Calculated properties

Formula	Space group	System	Functional	Atomic volume [Å³ per atom]	expt.
gamma-MoC	P-6m2	-	r2SCAN meta-GGA	10.3	-
Hf3Ti2MoN6	Pm	-1.6% equibiaxial strain in (010)	GGA-PBEsol	10.2	-
wurtzite GaN	P63mc	-	DFT-LDA	11.5	volume = 11.52 Å³/atom (diffraction)
MgZnSiGeO6	R3	-	PET-OMat-S (machine-learned potential)	9.7	-
TiS	P-6m2	-	MACE-MPA-0 (machine-learned potential)	15.0	TiS (R-3m): volume = 14.86 Å³/atom (diffraction)
Cu2InGaSe4	I-4	-	GGA-PBE	24.7	-
Hf2TiC3	P2/m	-3.6% biaxial strain in the (001) plane	GGA-PBEsol	10.9	-
AsPN2I4	Cm	-	PBE+D3(BJ)	34.1	-
Zn2Ge2AsP3	C2	pressurized to 4.5 GPa	GGA-PBE	20.0	-
Li5F3Cl2	R-3m	-	PET-OMAD-S+D3(BJ) (machine-learned potential)	10.8	-
InAu3	Fm-3m	-	GGA-PBEsol	18.0	InAu3 (Pmmn): volume = 17.98 Å³/atom (diffraction)
TiNi2In	Fm-3m	-	LAK	14.7	-
B20 MnSi	P213	-	GGA-PBE	11.5	volume = 11.82 Å³/atom (diffraction)
Se	C2/m	-	r²SCAN+rVV10	22.5	Se (P21/c): volume = 30.28 Å³/atom (diffraction)
PbSi4C2Ge3	R3m	+2.4% equibiaxial strain in (0001)	rev-vdW-DF2	18.3	-
fluorite-type CoSi2	Fm-3m	-	PET-MAD-S 1.6 (machine-learned potential)	12.5	volume = 12.87 Å³/atom (diffraction)